First-principles data

With WC, we obtain for fluorite-type CoSi2 (Fm-3m) (-1.2% biaxial strain in the (001) plane) a N(E) within ~0.2 eV of E_F of 0.347 states/eV per atom and a ⟨v_F⟩ of 7.357 10⁵ m/s.
With DFT-PBE, we obtain for ordered In0.5Sc0.5N (I-42d) an average volume per atom of 15.3 Å^3/atom.
Experimentally, Fe2CoO4 (Fd-3m) has a formation enthalpy of -1087.8 kJ/mol. Calculations on Fe2CoO4 (F-43m) with rSCAN (remark: doubtful: it includes the strain energy of another functional's geometry) yield a formation energy per atom of -1.44 eV/atom.
Calculations on Sn3CdS2Se2 (R-3m) (+1% biaxial strain in the (0001) plane) with DFT (LDA) yield a unit-cell edge length a of 4.087 Å, a c lattice constant of 38.84 Å, a calculated density of 6.122 g/cc, a mean nearest-neighbour (NN) spacing of 2.840 Å, a minimum first-shell distance around Sn of 2.856 Å and a largest Sn–ligand distance in the first coordination shell of 2.933 Å.
Calculations on NbScS4 (P2/m) (+2.25% biaxial strain in the (100) plane) with DFT-PBEsol yield a N(E) within ~0.2 eV of E_F of 0.127 states/eV per atom.
Calculations on CoB (Pnma) (-1.5% biaxial strain in the (001) plane) with DFT-PBEsol yield a largest Co–ligand distance in the first coordination shell of 2.104 Å and an out-of-plane strain normal to (001) of 1.312 %.
With DFT-PBEsol, we obtain for a 2D slab of ReWS4 a N(E) within ~0.2 eV of E_F of 0.532 states/eV per atom.
Calculations on ordered LiCl0.8Br0.2 (I4/mmm) (at 16 GPa) with PBE+D3(BJ) yield a computed electronic band gap of 6.56 eV.
Calculations on wurtzite AlP with GFN1-xTB (tight binding) (remark: without LO-TO splitting) yield a highest Γ-point phonon frequency of 372 cm^-1.
With PBE+D3(BJ), we obtain for ZnCd2MgO4 (P3m1) a computed electronic band gap of 0.41 eV.
With DFT-PBEsol, we obtain for TlTaO3 (Pbcm) (remark: doubtful) an average volume per atom of 17.7 Å^3/atom.
Calculations on GaBPSb (P3m1) with DFT (LDA) yield a lowest q = 0 optical phonon frequency ν_opt (minus sign if imaginary) of 75.50 cm^-1.
With DFT-PBEsol, we obtain for BAlSb2 (P-4m2) an average volume per atom of 23.1 Å^3/atom.
Calculations on fluorite-type Al2Pt with DFT (r2SCAN) yield a N(E) within ~0.2 eV of E_F of 0.377 states/eV per atom and a ⟨v_F⟩ of 10.42 10⁵ m/s.
Measurements on BiSb3Te6 (alloy, R-3m) find a band gap of 0.17 eV (FTIR absorption edge). With PBE+D3, we obtain for BiSb3Te6 (R3m) (remark: doubtful: so small a gap may close between the k-points) a computed electronic band gap of 0.02 eV.
With PET-MAD-S 1.6 (machine-learned potential), we obtain for Zn2Ag2LaNa (Cm) (+0.8% uniaxial strain along [010]) an average volume per atom of 21.7 Å^3/atom.
With DFT (r2SCAN), we obtain for Ti3ZrN4 (C2/m) a N(E) within ~0.2 eV of E_F of 0.409 states/eV per atom.
In the lab, Y2C3 (Pu2C3 type, I-43d) shows a density of 5.09 g/cm³ (X-ray density; prepared at 70 kbar, 1300 C, X-ray diffraction). With DFT (r2SCAN), we obtain for Pu2C3-type Y2C3 (+1.5% biaxial strain in the (001) plane) a calculated density of 4.956 g/cc, a mean nearest-neighbour (NN) spacing of 1.794 Å, a minimum first-shell distance around C of 1.327 Å, a largest C–ligand distance in the first coordination shell of 1.336 Å and an out-of-plane strain normal to (001) of -0.685 %.
Calculations on VZrN2 (P-6m2) (at 7.5 GPa) with WC yield a N(E) within ~0.2 eV of E_F of 0.467 states/eV per atom and a ⟨v_F⟩ of 3.175 10⁵ m/s.
Calculations on ordered Hf0.5Zr0.5W2 (F-43m) with PW91 yield a N(E) within ~0.2 eV of E_F of 0.438 states/eV per atom.
Calculations on InSc4YN6 (Cm) (+2% biaxial strain in the (100) plane) with DFT (r2SCAN) yield an average volume per atom of 12.5 Å^3/atom.
Calculations on a 2D slab of WSSe with CHGNet 0.3.0 (machine-learned potential) yield an average in-plane Young's modulus Y_2D of 64.40 N/m.
Calculations on HfRbCsF6 (P3m1) with PET-MAD-S 1.6 (machine-learned potential) yield an average volume per atom of 18.3 Å^3/atom.
Measurements on Ca2GeO4 (K2NiF4 type, I4/mmm) at ambient pressure find a = 3.7, c = 11.88 Å (298 K, X-ray powder diffraction) and a density of 4.42 g/cm³ (298 K, X-ray density, X-ray powder diffraction). With DFT-PBEsol, we obtain for K2NiF4-type Ca2GeO4 (I4/mmm) (at 15 GPa) a unit-cell edge length a of 3.624 Å, a c lattice constant of 11.40 Å, a calculated density of 4.809 g/cc, a mean nearest-neighbour (NN) spacing of 1.929 Å, a minimum first-shell distance around O of 1.812 Å and a largest O–ligand distance in the first coordination shell of 1.874 Å.
With HSE06@PBE, we obtain for ordered Ga0.5Al0.5Sb (Pmc2_1) (+3.6% shear strain between [100] and [010]) a computed electronic band gap of 0.84 eV.
Calculations on Mg3Lu (Pm-3m) with DFT-PBE yield an average volume per atom of 24.6 Å^3/atom.
With r2SCAN+rVV10, we obtain for VAsCl (Amm2) (-4.5% biaxial strain in the (100) plane) a N(E) within ~0.4 eV of E_F of 0.431 states/eV per atom and a DOS spin polarization near E_F of 20.88 %.
With DFT-PBEsol, we obtain for ordered Ga1.5Al0.5O3 (R3) a hole effective mass (harmonic mean over directions) of 1.455 mₑ.
With DFT-PBE, we obtain for PbLiN (P4_2/mmc) (at 4.5 GPa) a unit-cell edge length a of 3.759 Å, a c lattice constant of 6.872 Å, a calculated density of 7.805 g/cc, a mean nearest-neighbour (NN) spacing of 2.102 Å, a minimum first-shell distance around Pb of 2.546 Å and a largest Pb–ligand distance in the first coordination shell of 2.546 Å.
As measured, SiO2 (Cc) has a = 18.49, b = 4.991 Å (single crystal, single-crystal X-ray diffraction, on the paper's own axes). With DFT-PBEsol, we obtain for SiO2 (Cc) (-1.5% uniaxial strain along [100]) (remark: doubtful) a b lattice parameter of 8.826 Å and a c lattice constant of 8.449 Å.
With DFT-PBEsol, we obtain for ordered Ga0.75In0.25N (I4/mmm) (on the lattice of Sc3InN4) a lowest q = 0 optical phonon frequency ν_opt (minus sign if imaginary) of -190.4 cm^-1.
Calculations on InAuO3 (C2/c) (-3% biaxial strain in the (010) plane, other dimensions held) with DFT-PBE yield a strain energy per atom of 18.03 meV/atom and a half-trace of the in-plane stress tensor (compression negative) of -6.803 GPa.